DFT results

- ZnGeO3 ilmenite, B incorporated on the Zn sublattice, 1 in every 8 substituted: PBE unit-cell parameter a 5.042 angstrom, c-axis length 14.34 angstrom, average distance from the dopant site to its 3 nearest neighbors 1.416 angstrom, ΔV/V (per-atom volumes) 1.714 %
- zircon-type ScPO4 [I41/amd, tetragonal]: PBE unit-cell parameter a 6.670 angstrom, c-axis length 5.830 angstrom, ρ 3.584 g/cm3, average distance from each atom to its closest neighbor 1.658 angstrom, min. internuclear distance 1.551 angstrom [observed: a = 6.574, c = 5.791 Å (diffraction), density = 3.71 g/cm³ (pretulite, calculated from X-ray cell)]
- ZrMoTe4 [P21/m]: rVV10 unit-cell parameter a 6.623 angstrom, cell length b 3.746 angstrom, c-axis length 14.09 angstrom, angle between the a and c axes of the conventional cell 99.09 degrees
- TiTaSiGe [Pmm2]: PBEsol unit-cell parameter a 3.514 angstrom, cell length b 7.628 angstrom, c-axis length 4.636 angstrom
- Hf2ZrS6 [P-3m1], Se substituting for S (site 1 of 3), 1 in 24: PBE+D3(BJ) unit-cell parameter a 3.619 angstrom, c-axis length 17.28 angstrom, average distance from the dopant site to its 3 nearest neighbors 2.663 angstrom, ΔV/V (per-atom volumes) 0.619 %
- MgCdZnO3 [Imm2, orthorhombic]: PBEsol unit-cell parameter a 3.331 angstrom, cell length b 3.341 angstrom, c-axis length 14.22 angstrom
- WSiC2 [P3m1, trigonal]: PBEsol unit-cell parameter a 3.089 angstrom, c-axis length 5.590 angstrom, ρ 8.481 g/cm3, average distance from each atom to its closest neighbor 1.930 angstrom, min. internuclear distance 1.876 angstrom
- HfZr2AlC4 [Pmmm, orthorhombic], Nb incorporated on the Zr sublattice, with 12.5% niobium: r2SCAN unit-cell parameter a 3.255 angstrom, cell length b 4.598 angstrom, c-axis length 6.481 angstrom, average distance from the dopant site to its 6 nearest neighbors 2.247 angstrom, ΔV/V (per-atom volumes) -1.290 %
- CoNiCu2 [I-4m2, tetragonal]: PBEsol unit-cell parameter a 3.529 angstrom, c-axis length 6.968 angstrom
- BiSbTe3 [R3m, rhombohedral]: PBE+D3(BJ) unit-cell parameter a 4.330 angstrom, c-axis length 29.91 angstrom, ρ 7.321 g/cm3, average distance from each atom to its closest neighbor 3.063 angstrom, average spacing between adjacent layers 9.969 angstrom
- Ge3C5 [P-43m, cubic], B incorporated on the Ge sublattice, 1 in every 24 substituted: PBE unit-cell parameter a 4.337 angstrom, average distance from the dopant site to its 4 nearest neighbors 1.745 angstrom, ΔV/V (per-atom volumes) -1.647 %
- NiPd, (110) surface slab, ~8 Å thick ({100} of the parent cubic lattice): PBEsol unit-cell parameter a 3.555 angstrom, cell length b 3.767 angstrom, average distance from each atom to its closest neighbor 2.526 angstrom, thickness between the outermost atoms 5.729 angstrom
- Cs3RbBr2I2 [R-3m]: PBEsol unit-cell parameter a 5.161 angstrom, c-axis length 51.07 angstrom, ρ 3.797 g/cm3, average distance from each atom to its closest neighbor 3.629 angstrom, min. internuclear distance 3.491 angstrom
- B3N2P [Cm], C substituting for N (site 1 of 4), 1 in 12: PBEsol unit-cell parameter a 10.17 angstrom, cell length b 2.740 angstrom, c-axis length 6.809 angstrom, average distance from the dopant site to its 4 nearest neighbors 1.621 angstrom, ΔV/V (per-atom volumes) 0.028 %
- CaPd2As2, (100) surface slab, slab thickness of about 9 Å, surface indexed in the ordered cell: PBEsol unit-cell parameter a 4.285 angstrom, cell length b 10.15 angstrom, average distance from each atom to its closest neighbor 2.568 angstrom, thickness between the outermost atoms 6.901 angstrom
- Li2NbBiO6 [R3]: PBE unit-cell parameter a 5.404 angstrom, c-axis length 14.59 angstrom
- Sn3SiC4 [Amm2, orthorhombic], B incorporated on the Si sublattice, with 16.7% boron: PBE unit-cell parameter a 3.458 angstrom, cell length b 6.913 angstrom, c-axis length 9.819 angstrom, average distance from the dopant site to its 4 nearest neighbors 1.847 angstrom, ΔV/V (per-atom volumes) -1.061 %
- SnZnSeTe [R3m, rhombohedral], In incorporated on the Sn sublattice, 1 in every 7 substituted: PBEsol unit-cell parameter a 4.080 angstrom, c-axis length 20.11 angstrom, average distance from the dopant site to its 3 nearest neighbors 2.940 angstrom, ΔV/V (per-atom volumes) -2.542 %
- hexagonal MnNiGe [P63/mmc]: PBE unit-cell parameter a 4.079 angstrom, c-axis length 5.262 angstrom, ρ 8.158 g/cm3, average distance from each atom to its closest neighbor 2.447 angstrom, min. internuclear distance 2.355 angstrom [observed: a = 4.066, c = 5.391 Å (MnGeNi type, hexagonal)]
- FePd [R-3m]: PBE unit-cell parameter a 2.716 angstrom, c-axis length 13.05 angstrom
- wurtzite SiGe, In incorporated on the Si sublattice, 1 in every 18 substituted: PBEsol unit-cell parameter a 3.924 angstrom, c-axis length 6.513 angstrom, average distance from the dopant site to its 4 nearest neighbors 2.559 angstrom, ΔV/V (per-atom volumes) 1.393 %
- Sc2GeSiO7 [Cm, monoclinic]: r2SCAN unit-cell parameter a 6.535 angstrom, cell length b 8.623 angstrom, c-axis length 4.816 angstrom, ρ 3.794 g/cm3, average distance from each atom to its closest neighbor 1.749 angstrom, angle between the a and c axes of the conventional cell 102.6 degrees
- MgZn2O3 [I-4m2, tetragonal], Y incorporated on the Mg sublattice, -2.4% biaxial strain in the (001) plane, 1/5 doping: PBEsol unit-cell parameter a 3.160 angstrom, c-axis length 14.37 angstrom, average distance from the dopant site to its 4 nearest neighbors 2.124 angstrom, ΔV/V (per-atom volumes) 2.648 %
- WMoAl10 [P312]: PBE unit-cell parameter a 4.912 angstrom, c-axis length 8.882 angstrom
- H2CdO2 [P-3m1, trigonal]: PBE+D3(BJ) unit-cell parameter a 3.553 angstrom, c-axis length 4.584 angstrom, ρ 4.852 g/cm3, average distance from each atom to its closest neighbor 1.247 angstrom, avg. distance from Cd to its 6 NNs 2.331 angstrom [observed: a = 3.48, c = 4.67 Å (CdI2 type), density = 4790 kg/m³ (trigonal, 288 K)]
- Zr2Rh2BiSb [R3m, rhombohedral]: PBE unit-cell parameter a 4.510 angstrom, c-axis length 22.16 angstrom, ρ 9.177 g/cm3, average distance from each atom to its closest neighbor 2.730 angstrom, min. internuclear distance 2.696 angstrom
- ZrS [Pmmn], Hf substituting for Zr, under +1% of biaxial strain in the (100) plane, 25% Hf: PBE unit-cell parameter a 3.510 angstrom, cell length b 3.643 angstrom, c-axis length 5.591 angstrom, average distance from the dopant site to its 6 nearest neighbors 2.670 angstrom, ΔV/V (per-atom volumes) -1.625 %
- TiSnS2Se2 [P3m1], P substituting for S (site 2 of 2), 25% P: PBE+D3(BJ) unit-cell parameter a 3.566 angstrom, c-axis length 11.69 angstrom, average distance from the dopant site to its 3 nearest neighbors 2.655 angstrom, ΔV/V (per-atom volumes) -2.389 %
- LaCuOS [P-6m2, hexagonal]: PBE unit-cell parameter a 4.015 angstrom, c-axis length 5.881 angstrom, ρ 5.065 g/cm3, average distance from each atom to its closest neighbor 2.318 angstrom, min. internuclear distance 2.318 angstrom [observed: LaCuOS (P4/nmm): density = 6.14 g/cm³ (measured density)]
- TaSi5Ge6 [P-4m2]: PBEsol unit-cell parameter a 3.921 angstrom, c-axis length 17.20 angstrom
- HfWO5 [C2, monoclinic]: r2SCAN unit-cell parameter a 12.89 angstrom, cell length b 4.881 angstrom, c-axis length 5.575 angstrom
- W4SSe7 [P3m1], V substituting for W (site 1 of 4), 1 in 12: PBE+D3(BJ) unit-cell parameter a 3.268 angstrom, c-axis length 25.21 angstrom, average distance from the dopant site to its 6 nearest neighbors 2.476 angstrom, ΔV/V (per-atom volumes) -0.593 %